LiZn6Al17Te32 in P-4 by hybrid DFT (HSE06) → volume 31.2 Å³ per atom
MgZn$_2$F$_6$ in P4$_2$/mnm, No. 136 by DFT (r2SCAN) → volume 11.3 Å³ per atom
Al$_{35}$SbB$_{12}$N$_{48}$ in P1, No. 1 by DFT (r2SCAN) → volume 9.7 Å³ per atom
D019 Fe3Sn in P63/mmc by DFT (r2SCAN) → volume 14.2 Å³ per atom; vs observed: volume = 13.98 Å³/atom (diffraction)
zirconium ditelluride in Fd-3m, No. 227 by r2SCAN+D4 → volume 31.9 Å³ per atom
ZrRh2SnSb2 in P-4m2 by r2SCAN+rVV10 → volume 21.1 Å³ per atom
(H3O)PbFe5(HSO4)6(SO4)6 in P1 by r2SCAN+U+rVV10 → volume 12.0 Å³ per atom
HfTa2C2 in P-3m1 by DFT (r2SCAN) → volume 13.4 Å³ per atom